Computed values

When Sb2 Te3 (space group No. 166) is calculated with HSE06+D3, the theoretical minimum vertical gap between the valence and conduction bands is 0.20 eV, the D_calc is 6.84 g/cm³ and the energy above the convex hull of competing phases is -34 meV atom⁻¹. Measurements on it find a density of 6.44 g/cm³ (tetradymite).

We ran HSE06 on In5 O12 Y3 (space group No. 230) and found that its theoretical minimum vertical gap between the valence and conduction bands is 3.51 eV, its theoretical Eg (with SOC) is 3.50 eV, its D_calc is 6.27 g/cm³ and its energy above the convex hull of competing phases is 103 meV atom⁻¹.

We ran HSE06 on Br6 Gd1 K3 (space group No. 5) and found that its theoretical minimum vertical gap between the valence and conduction bands is 5.60 eV.

We ran HSE06 on Mg2SnSe4 (space group Pnma) and found that its theoretical minimum vertical gap between the valence and conduction bands is 2.37 eV and its theoretical Eg (with SOC) is 2.24 eV.

When beta-MgMoO4 is calculated with HSE06, the theoretical minimum vertical gap between the valence and conduction bands is 5.23 eV. Experiment gives MgMoO4 (C2/m) an optical gap of 4.97 eV (the energy at which the edge's Urbach tails converge, from 100 to 500 K, by optical absorption, on a single crystal).

When Zn2GeO4 (space group R-3) is calculated with HSE06, the theoretical minimum vertical gap between the valence and conduction bands is 4.07 eV and the theoretical Eg (with SOC) is 4.07 eV. Experiment gives it a band gap of 4.68 eV and a band gap of 4.6 eV (willemite).

We ran HSE06 on Pm2MgSe4 (space group Fd-3m) (remark: 4f levels left out) and found that its theoretical minimum vertical gap between the valence and conduction bands is 1.87 eV and its theoretical Eg (with SOC) is 1.74 eV.

We ran HSE06 on Ag1 Sb1 Se2 (space group No. 62) and found that its theoretical minimum vertical gap between the valence and conduction bands is 1.59 eV and its theoretical Eg (with SOC) is 1.47 eV. In experiments on Ag1 Sb1 Se2 (Fm-3m), the band gap is 0.58 eV (298 K).